Computed values

Sr2CoMnO6 (I4/mmm) was studied in r2SCAN+U, where its nearest neighbours (Co–O) equals 1.86 Å, its nearest neighbours (Mn–O) equals 1.90 Å and its nearest neighbours (Sr–O) equals 2.71 Å.
SrCaSb2As2 (Pm) was studied in r2SCAN+rVV10, where its wavelength (dip in reflectance) equals 400 nm and its reflectance (dip in reflectance) equals 39 %.
Within DFT (r2SCAN), GdNpO5 (C2/c, #15) is found to have an energy above hull of 27 meV/atom, a cohesive energy of 6.30 eV/atom, a density of 7.13 g/cm³ and a formation energy with spin-orbit coupling of -3.130 eV/atom.
Within r2SCAN+rVV10, K3GdAt6 (C2, #5) is found to have a magnetisation of 0.17 T.
LiPa5Se8 (I-4) was studied in DFT (r2SCAN), where its net spin moment (with spin-orbit coupling) equals 8.83 μB per formula unit.
Within DFT (r2SCAN), CoMnGaSe4 (P4122, #91) is found to have a volume of 21 Å³/atom.
Within r2SCAN+rVV10, CsNaPtBi2 (Cmcm, #63) is found to have a field gradient Vzz (Cs) of 2.55 ×10²¹ V/m², a field gradient's asymmetry (Cs) of 0.33, a quadrupole coupling size (Cs) of 0.211 MHz, a highest NQR line (Cs) of 0.045 MHz, a field gradient Vzz (Na) of 1.10 ×10²¹ V/m² and a field gradient's asymmetry (Na) of 0.30.
Within r2SCAN shifted to the HSE06 gap, K2Ca2OsO6 (C2/m) is found to have a refractive index at long wavelengths of 2.10, an electronic permittivity of 4.42, a refractive index at 589 nm of 1.69, a birefringence at long wavelengths of 0.464, a birefringence at 589 nm of 0.885 and an onset of direct absorption at 1 per μm of 1.54 eV.
Within DFT (r2SCAN), Pb6CdTeO10 (C2221, #20) is found to have an energy above hull of 1 meV/atom, a cohesive energy of 3.97 eV/atom, a density of 8.91 g/cm³ and a formation energy with spin-orbit coupling of -1.179 eV/atom.
Within r2SCAN+rVV10, RbCd3Br7 (C2/m, #12) is found to have a distance to the next valence band of 0.04 eV.
Er2Co12P7 (P-6) was studied in DFT (r2SCAN), where its mean Bader basin volume (Er) equals 13.2 Å³, its mean Bader basin volume (Co) equals 10.3 Å³ and its mean Bader basin volume (P) equals 13.6 Å³.
CoPd2Se6 (C2/m, #12) was studied in r2SCAN+rVV10, where its states at the Fermi level per eV per atom of its element (Co 3d) equals 0.44, its states at the Fermi level per eV per atom of its element (Pd 4d) equals 0.093 and its states at the Fermi level per eV per atom of its element (Se 4p) equals 0.28.
Within hybrid DFT (HSE06), C20H10O2 (C2/c, #15) is found to have a calculated band gap of 2.5 eV.
Ag2Bi2PdO6 (C2/m, #12) was studied in DFT (r2SCAN), where its electron mass (at 13° from [101]) equals 0.46 m_e, its electron mass (at 9° from [10−1]) equals 0.83 m_e and its electron mass (along b) equals 1.6 m_e.
Within r2SCAN+rVV10, Ba(OH)2·3H2O (Pnma, #62) is found to have a volume of 9 Å³/atom. In experiments on Ba(OH)2·3H2O (Pnma), the volume is 9.28 Å³/atom (diffraction).
Within DFT (r2SCAN), Ba2AlGe3 (Pmm2, #25) is found to have a permittivity at 633 nm (ε1) of 6.9 and a permittivity at 633 nm (ε2) of 9.8.